DFT results

Task: estimate the DFT-r2SCAN result for Mg$_2$AlTaO$_6$ (R3).
Answer: ion-clamped dielectric constant 3.55, min ω$_{opt}$(Γ) 191 cm^-1 and wavenumber of the highest vibrational mode at the Brillouin zone center with TO–LO splitting 807 cm^-1

Task: estimate the DFT-r2SCAN result for Na$_2$PtC$_2$ (P$\bar{3}$m1).
Answer: ion-clamped dielectric constant 9.45

Task: estimate the DFT-r2SCAN result for Hg$_3$PCl$_3$ (P$\bar{3}$m1).
Answer: ion-clamped dielectric constant 5.34

Q: What does DFT-r2SCAN give for Ta$_2$N$_3$F (C2/m)?
A: The ion-clamped dielectric constant is 6.81, the min ω$_{opt}$(Γ) is 71 cm^-1 and the wavenumber of the highest vibrational mode at the Brillouin zone center with TO–LO splitting is 1009 cm^-1.

Q: What does DFT-r2SCAN give for BiCd$_2$O$_2$(PO$_4$) (Pna2$_1$)?
A: The ion-clamped dielectric constant is 3.81, the min ω$_{opt}$(Γ) is 26 cm^-1 and the wavenumber of the highest vibrational mode at the Brillouin zone center with TO–LO splitting is 1092 cm^-1.

Task: estimate the DFT-r2SCAN result for ScGaO$_3$ (P6$_3$/mmc).
Answer: ion-clamped dielectric constant 4.12, min ω$_{opt}$(Γ) 115 cm^-1 and wavenumber of the highest vibrational mode at the Brillouin zone center with TO–LO splitting 720 cm^-1

In experiments on LuTaO4 (P2/c), the electronic permittivity is 4.18 (M'-type fergusonite, P2/a, ceramic, 300 K, infrared reflectivity fit).
Q: What does DFT-r2SCAN give for M'-LuTaO$_4$ (P2/c)?
A: The ion-clamped dielectric constant is 4.40, the min ω$_{opt}$(Γ) is 93 cm^-1 and the wavenumber of the highest vibrational mode at the Brillouin zone center with TO–LO splitting is 830 cm^-1.

Task: estimate the DFT-r2SCAN result for beta-GaO(OH).
Answer: ion-clamped dielectric constant 3.64, min ω$_{opt}$(Γ) 158 cm^-1 and wavenumber of the highest vibrational mode at the Brillouin zone center with TO–LO splitting 2968 cm^-1